Crystal	Space group	Case	Method	Result	measured
Cs2NiO3	C2/c, #15	-	r2SCAN+U	heat of formation -1.12 eV per atom	-
KBaFe4P4	Cmmm	-	DFT (r2SCAN)	atomic volume 19.2 Å³/atom	-
Ba2MnBi2	Ibam, #72	-	DFT (r2SCAN)	crystallographic density Dx 6.43 g cm⁻³; energy relative to the most stable decomposition products -29 meV/atom; cohesive energy 3.29 eV per atom	-
B2 TlBr	-	-	a fit to the RPA's screening (on r2SCAN's bands)	screening parameter μ 1.18 Å⁻¹	-
CsCoFeO4	I-4, #82	-	DFT (r2SCAN)	crystallographic density Dx 3.66 g cm⁻³; cohesive energy 4.35 eV per atom	-
RbLiHfTe3	P2_1/m, #11	-	r2SCAN+rVV10	theoretical minimum direct band gap 0.70 eV	-
Rb3Ru2F9	R3m, #160	-	r2SCAN+rVV10	net magnetization 0.00 μB per atom	-
HP-LaPdSn	-	-	DFT (r2SCAN)	bulk modulus 88 GPa	-
VO2	Pca21	-	r2SCAN+U	maximum magnetic moment on an individual atom 0.84 Bohr magnetons; net magnetization 0.40 T	-
BaIr2Ge2	I4/mmm	no spin	DFT (r2SCAN)	rigidity modulus 50 GPa; Young's modulus 124 GPa	-
In2Al5P7	P3, #143	-	DFT (r2SCAN)	high-frequency dielectric constant ε∞ (r2SCAN) 7.94	-
LiMg2Ga	Fm-3m, #225	-	DFT (r2SCAN)	heat of formation -0.20 eV per atom	-
SrBi2O6	P6_3/mcm, #193	-	DFT (r2SCAN)	heat of formation -1.48 eV per atom	-
cubic double perovskite Sr2CoIrO6	-	-	DFT (r2SCAN)	maximum magnetic moment on an individual atom 2.80 Bohr magnetons; net magnetization 0.58 T; absolute value of the spin polarization at EF 100 %; lowest energy among non-FM spin configurations, referenced to FM 108 meV per magnetic atom	-
1T-PdSe2	-	-	rev-vdW-DF2	net magnetization 0.00 μB per atom	-
Cs2CdCl4	Fddd, #70	-	DFT (PBE)	atomic volume 43.9 Å³/atom	Cs2CdCl4 (I4/mmm): volume 33.36 Å³/atom (diffraction)